Calculated properties

(100) marcasite-type NiSb2 surface, 10.4 Å thick film by DFT (PBE) -> surface energy σ 0.97 J/m2
(10-10) wurtzite CdSe surface (P6_3mc, no. 186), 7.6 Å thick film by DFT (r2SCAN) -> average nearest-neighbour interatomic distance 2.582 angstrom, film thickness (nucleus to nucleus) 5.546 angstrom, minimum distance between any two atoms 2.540 angstrom
Ba4Zr2SnPbO12 (I4/mmm) by DFT (PBEsol) -> volume per atom 14.8 Å^3/atom
PbCdSSe (P3m1, no. 156) by DFT (PBE) -> enthalpy of formation -0.48 eV/atom
LiAg2 (P-3m1, no. 164) by SCAN -> enthalpy of formation -0.12 eV/atom
TaNbO5 (Pm, no. 6), N dopant on an O site (NO) (site 5 of 5), 1 out of 20 by MACE-MPA-0 (machine-learned potential) (remark: doubtful) -> ΔE_sub 4.23 eV
ordered W0.5Mo0.5Te2 (Cm, no. 8), isolated sheet, 3 layers thick by BLYP (remark: doubtful) -> conduction band minimum below the vacuum level 3.56 eV
ordered Cd0.5Zn0.5S (P-4m2, no. 115) by DFT (r2SCAN) -> calculated largest eigenvalue gap in the neighborhood of the Fermi level 1.926 eV, calculated energy of the lowest unoccupied state relative to the highest occupied state 1.926 eV
(001) Ta2NbSi6 surface (C222, no. 21), 13.1 Å thick film by RPBE -> average DOS within approximately ±0.2 eV of the Fermi level 0.655 states/eV per atom
ZnWO4 (P2/c), (001) surface, 4.9 Å film by DFT-LDA -> conduction band minimum below the vacuum level 4.15 eV
Nb2CO2Se (P21) by DFT (PBEsol) -> enthalpy of formation -1.15 eV/atom
CrI3, isolated sheet by hybrid DFT (HSE06) -> valence band maximum below the vacuum level 6.52 eV
ordered Ta0.5Nb0.5As0.5P0.5 (Imm2, no. 44) by DFT (PBEsol) -> volume per atom 16.3 Å^3/atom
HfTiV2O8 (Cm) by DFT (r2SCAN) -> enthalpy of formation -3.05 eV/atom
ordered Ge0.5Si0.5O2 (C222_1, no. 20), Al dopant on a Ge site (AlGe), 1 out of 4 by DFT (PBEsol) -> a 7.193 angstrom, b-axis length 7.204 angstrom, lattice parameter c 7.016 angstrom, mean dopant-site bond length (CN = 4) 1.744 angstrom, volume change per atom 3.513 %
Al2Ir (P4/mmm, no. 123) by DFT (PBEsol) -> average DOS within approximately ±0.4 eV of the Fermi level 0.324 states/eV per atom
CoSbS (P2_13, no. 198) by DFT (r2SCAN) -> calculated largest eigenvalue gap in the neighborhood of the Fermi level 0.780 eV, calculated energy of the lowest unoccupied state relative to the highest occupied state 0.780 eV; vs experiment: CoSbS (Pbca): optical gap = 0.62 eV (roughly, below 200 K, by extrapolating the optical absorption edge, on a single crystal)
MgCdHgTe3 (C222, no. 21) by DFT (r2SCAN) -> volume per atom 34.8 Å^3/atom
(110) cubic CdF2 surface, 5.6 Å thick film by DFT (PBE) -> valence band maximum below the vacuum level 6.83 eV; vs experiment: CdF2 (Fm-3m): ionisation energy = 11.7 eV (photoemission threshold, Ar-sputtered and annealed surface, UPS)
(110) TiHfCN surface (P4/mmm, no. 123), 4.5 Å thick film by DFT (PBEsol) -> surface energy σ 1.74 J/m2
(001) FeB-type HfSi surface, 10.4 Å thick film by DFT (r2SCAN) -> average DOS within approximately ±0.2 eV of the Fermi level 0.559 states/eV per atom
D03 Cu3Al (Fm-3m, no. 225), Ni dopant on a Cu site (NiCu) (next to 4 Al and 4 Cu), 1 out of 24 by SevenNet-l3i5 (machine-learned potential) -> ΔE_sub -0.41 eV
(110) NaCl-type NaBr surface, 10.5 Å thick film by AM05 -> valence band maximum below the vacuum level 5.66 eV
(10-10) wurtzite ZnS surface, 16.7 Å thick film by PBE0@PBE -> calculated minimum vertical band gap 4.029 eV; vs experiment: bulk ZnS (2H, P63mc): band gap = 3.91 eV (2 K, gap at Gamma)
TaSiC2 (R3m, no. 160), neutral C vacancy defect (VC) (next to 3 Si and 1 Ta), 28-atom supercell, elemental reference states by PET-OMAD-S (machine-learned potential) -> E_f 1.37 eV
MoSe2, isolated sheet by DFT-LDA -> valence band maximum below the vacuum level 5.57 eV
paraguanajuatite (Bi2Se3), As dopant on a Se site (AsSe) (3-fold site), with 4.76% arsenic by PBE+D3(BJ) -> a 4.129 angstrom, lattice parameter c 28.31 angstrom, mean dopant-site bond length (CN = 3) 2.830 angstrom, volume change per atom -0.829 %
ordered MoSe1.5S0.5, isolated sheet by rSCAN -> calculated band gap Eg 1.76 eV
Ta3Hf4TiSi8 (Pmm2, no. 25) by DFT (PBE) -> density ρ 9.423 g cm⁻³, average nearest-neighbour interatomic distance 2.638 angstrom, a 3.673 angstrom, b-axis length 7.555 angstrom, lattice parameter c 9.714 angstrom, average nearest-neighbor distance around Ti (CN = 12) 2.893 angstrom
tetragonal SrTiO3, neutral antisite Ti on the Sr sublattice (TiSr), 40-atom supercell, elemental reference states by DFT (PBEsol) -> E_f 3.93 eV
Na4SeSO8 (F222, no. 22) by DFT (PBEsol) -> effective mass of electrons 0.66 m_0
beta-Si3N4 by HSE06@PBE -> calculated largest eigenvalue gap in the neighborhood of the Fermi level 5.882 eV, calculated energy of the lowest unoccupied state relative to the highest occupied state 5.882 eV; vs experiment: Si3N4 (amorphous): band gap = 5.0 eV (298 K)